Simulation summary

Within HSE06 hybrid DFT, In2Se2S [I41/amd] is found to have a theoretical bandgap energy of 1.44 eV.
Sr10Sb2Te7 [Cmcm] was studied in HSE06 hybrid DFT, where its theoretical bandgap energy equals 1.67 eV.
Within r2SCAN meta-GGA, Y4LaBaO8 [Amm2] is found to have a bulk elastic modulus of 137 GPa.
Within r2SCAN meta-GGA, ZnCo8V12Si3 [R-3m] is found to have a modulus of rigidity of 90 GPa and an elastic modulus of 236 GPa.
chalcopyrite CuAlS2 [I-42d] was studied in r2SCAN meta-GGA, where its electronic dielectric permittivity εel (r2SCAN meta-GGA) equals 6.01.
Ta2Hf7N9 [Fm-3m] was studied in r2SCAN meta-GGA, where its density ρ equals 14.12 g/cm^3, its formation energy ΔEcp relative to the most competing phases equals 107 meV atom⁻¹, its cohesive energy equals 7.48 eV per atom and its N(EF) equals 0.32 per eV per atom.
Within r2SCAN meta-GGA, ordered K0.5Li0.5MnAs [P4/nmm] is found to have a ⟨γ⟩_Wulff of 0.28 J/m2, a largest {hkl} Wulff area fraction of 75 %, an equilibrium crystal shape (ECS) flatness of 5.31, an elongation of the equilibrium morphology of 1, a sphericity of the Wulff shape of 0.59 and an energy of formation of a 5 nm nanocrystal of -0.623 eV per atom.
Within r²SCANh, MgSc7In23TcS48 [R3] is found to have a density ρ of 4.41 g/cm^3 and a formation energy ΔEcp relative to the most competing phases of 54 meV atom⁻¹.
Within r²SCAN+rVV10, OsMg17S18 [Pmmm] is found to have a heat of formation of -1.56 eV per atom.
Ti3Bi3O11(100) surface [Pn-3] was studied in r2SCAN meta-GGA, where its surface energy equals 0.74 J/m2.
Al7Cu16Nd6 [Fm-3m] was studied in r2SCAN meta-GGA, where its atomic volume equals 16.8 Å3/atom.
Within r²SCAN+rVV10, V5Al7LiS16 [P1] is found to have a heat of formation of -1.27 eV per atom.
Zr6Sc3C8 [P-3m1] was studied in r2SCAN meta-GGA, where its heat of formation equals -0.86 eV per atom.
Si5O25As6 [R-3] was studied in DFT-LDA, where its modulus of rigidity equals 52 GPa and its elastic modulus equals 126 GPa.
Within a Pourbaix diagram (r²SCAN, with tabulated energies of ions and oxides), OsRuSi2 [Fm-3m] (pH: 7) is found to have an energy above the Pourbaix hull at pH = 7 and E = 1.23 V of 5.53 eV per atom, a proportion of atoms other than O and H forming aqueous or gaseous species at 1.23 V and pH 7 of 75 % and a Pilling–Bedworth ratio for the O-containing solids formed at pH 7 and 1.23 V of 0.6.
Within r2SCAN meta-GGA, In2Zr3Sc3 [R-3m] is found to have a density ρ of 5.86 g/cm^3, a formation energy ΔEcp relative to the most competing phases of 46 meV atom⁻¹, a cohesive energy of 4.54 eV per atom and a N(EF) of 1.01 per eV per atom.
Cu3GaAl8O15 [P1] was studied in r2SCAN meta-GGA, where its heat of formation equals -2.70 eV per atom.
Within HSE06, as a correction to r²SCAN+rVV10, W7S30(001) surface [P1] is found to have an ionisation potential at the HSE06 level of 5.86 eV.
Within r2SCAN meta-GGA, AlMgBO4 [P21/m] is found to have a heat of formation of -3.00 eV per atom.
Within r2SCAN meta-GGA, a neutral vacancy on the oxygen sublattice (VO) in beta-GaLiO2 (O-rich) is found to have a ΔEf of 4.59 eV.
mitrofanovite Pt3Te4 was studied in r²SCAN+rVV10, where its atomic volume equals 23.7 Å3/atom. Measurements on it find a volume of 23.21 Å³/atom (diffraction).
Within r2SCAN meta-GGA, GaSi3C3N(100) surface [Amm2] (remark: may be polar) is found to have a surface energy of 3.01 J/m2.
Within r2SCAN meta-GGA, CaGaSiN3 [Cc] is found to have a bulk elastic modulus of 177 GPa.
Within r2SCAN meta-GGA, MoCu2O4 [I-4] is found to have a magnetic moment of 0.00 μB per atom.